First-principles data

Formula; Symmetry; System; observed; Functional; Remark; Result
GaAl2N3; P3m1; -; GaAl2N3 (alloy, P63mc): band gap = 4.87 eV (film, optical transmittance and reflectance); PBEsol; -; computed smallest direct gap 2.933 eV
strontium calcium zinc nitride Sr3CaZn2N4; No. 38; -; -; LDA; -; energy of mixing from Ca2ZnN2 and Sr2ZnN2 in the I4/mmm structure 20.80 meV/atom
2H-SnS2; -; biaxial ε∥ = -1.5%, (0001) plane; -; LDA (VWN); -; hole mass (harmonic mean over directions) 1.030 m_e
fcc Au; -; -; bulk modulus = 169 GPa (polycrystal, hard-drawn); PBEsol; -; bulk modulus 175 GPa
hafnium zirconium vanadium nitride HfZrV2N4; No. 65; -; -; PET-OMat-S (machine-learned potential); not the ground state; bulk modulus 240 GPa
V; No. 229; pressure: 16 GPa; V (Im-3m) at ambient pressure: volume = 13.86 Å³/atom (diffraction); MEAM (force field); -; volume 12.8 Å³/atom
hcp Mg; P63/mmc; -; -; PBEsol; -; "density of states within about 0.2 eV of the Fermi level 0.428 states/eV per atom; Drude plasma energy (mean over directions) 7.734 eV; Drude plasma energy (in the basal plane) 7.564 eV; Drude plasma energy (along c) 8.064 eV; resistivity times mean free path, ρλ (mean over directions) 9.491 10⁻¹⁶ Ω m²; resistivity times mean free path, ρλ (in the basal plane) 9.757 10⁻¹⁶ Ω m²"
intermetallic AgRh; No. 123; -; -; LDA; -; "density of states within about 0.4 eV of the Fermi level 1.357 states/eV per atom; spin polarisation near the Fermi level -7.61 %; largest spin moment on one atom 0.238 μB"
intermetallic IrRhAl2; No. 123; -; -; PBE; -; formation energy -0.98 eV/atom
ordered Ga0.5In0.5N; No. 115; -; -; PET-OMAD-S (machine-learned potential); -; bulk modulus 152 GPa
tungsten vanadium nitride WVN2; No. 187; -; -; PET-OMAD-S (machine-learned potential); -; "shear modulus (Hill average) 193.0 GPa; Young's modulus (Hill average) 486.3 GPa; elastic constant C11 573.0 GPa; elastic constant C12 190.7 GPa; elastic constant C13 208.9 GPa; elastic constant C33 685.0 GPa"
tantalum tungsten nitride TaW2N3; No. 189; -; -; PBEsol; -; "lattice constant a 4.977 Å; lattice constant c 2.863 Å; density 15.97 g/cm³; mean distance to the nearest neighbour 2.190 Å"